When rock-salt CaS in Fm-3m (P = 1.5 GPa) is calculated with PBE+D3(BJ), the mean atomic volume is 22 Å³/atom. When CaS (Fm-3m) at ambient pressure is measured, the volume is 23.03 Å³/atom (diffraction).
We ran PET-OMat-S (machine-learned potential) on the Nb-Mo-Al compound Nb3Mo3Al2 in R32 (biaxially strained by +1% in the (0001) plane) and found that its mean atomic volume is 17 Å³/atom.
We ran PET-OMat-S (machine-learned potential) on Mg2SSe in P3m1 and found that its mean atomic volume is 25 Å³/atom.
When barium silicide (BaSi2) in P6/mmm (P = 2 GPa) is calculated with SevenNet-0 (machine-learned potential), the mean atomic volume is 25 Å³/atom. In the lab, BaSi2 (P6/mmm) at ambient pressure shows a volume of 26.87 Å³/atom (diffraction).
We ran PET-MAD-S 1.6 (machine-learned potential) on HfNiSi2 in Pmma (at 6 GPa) and found that its mean atomic volume is 14 Å³/atom.
We ran DFT-PBEsol on copper indium aluminum oxide (Cu4In3AlO8) in P2/m (P = 4 GPa) and found that its mean atomic volume is 12 Å³/atom.
When rock-salt SrS is calculated with DFT-PBE, the mean atomic volume is 28 Å³/atom. Experiment gives it a volume of 27.14 Å³/atom (diffraction).
We ran revPBE on manganese zinc oxide (Mn4ZnO8) in C2/m and found that its mean atomic volume is 12 Å³/atom.
We ran PW91 on HgCdSSe in P3m1 and found that its mean atomic volume is 29 Å³/atom.
When dhcp Pd (initially P63/mmc) is calculated with DFT-PBE, the mean atomic volume is 15 Å³/atom. In experiments on Pd (Fm-3m), the volume is 14.71 Å³/atom (diffraction).
When Mo2C in Pbcn (+1% biaxial strain in the (001) plane) is calculated with DFT-PBE, the mean atomic volume is 13 Å³/atom.
We ran r2SCAN+D3(BJ) on lithium aluminum sulfide (LiAlS2) in P3m1 and found that its mean atomic volume is 19 Å³/atom.
When TiSiO4 in I41md (P = 6 GPa) is calculated with PET-OMat-S (machine-learned potential), the mean atomic volume is 9 Å³/atom.
When ZnHgSeTe in P3m1 is calculated with DFT-PBEsol, the mean atomic volume is 28 Å³/atom.
We ran PET-OMAD-S (machine-learned potential) on zirconium molybdenum carbide (Zr4MoC5) in R-3m and found that its mean atomic volume is 12 Å³/atom.
We ran SevenNet-0+D3(BJ) (machine-learned potential) on GeSiO4 in F-43m and found that its mean atomic volume is 19 Å³/atom.